| compound | symmetry | case | method | remark | result | experiment |
|---|---|---|---|---|---|---|
| Rh-Cu compound Rh3Cu2 | R-3m | - | r2SCAN+SOC | - | average volume per atom 13.0 A^3/atom | - |
| AuAlGeSe4 | I-4 | - | HSEsol | - | effective mass of electrons 0.16 m_0 | - |
| Ta-Pd-Ga compound Ta6PdGa | Pm-3 | - | DFT (r2SCAN) | - | average volume per atom 17.3 A^3/atom | - |
| monoclinic tetrathiafulvalene (C6H4S4) | - | under 8 GPa | r2SCAN+D3(BJ) | - | average volume per atom 10.5 A^3/atom | C6H4S4 (P21/c) at ambient pressure: volume 13.85 Å³/atom (98 K, diffraction) |
| In3Se2S2 | C2/m | - | BEEF-vdW | - | electronic density of states near the Fermi level (within about 0.2 eV) 0.170 states/eV per atom | - |
| NaCl-type ZnSe | - | - | hybrid DFT (HSE06) | - | electronic density of states near the Fermi level (within about 0.2 eV) 0.151 states/eV per atom; mean Fermi velocity ⟨vF⟩ 3.985 10⁵ m/s | - |
| Rb2SBr4 | I4/mmm | +4.5% shear strain between [100] and [001] | rMS-RPBEl | - | calculated smallest direct gap 2.402 eV | - |
| TiPt2S3Se3 | P3m1 | using the HfPt2S3Se3 cell parameters | DFT (r2SCAN) | doubtful: the gap is so narrow that the bands may be crossed or inverted | calculated smallest direct gap 0.374 eV | - |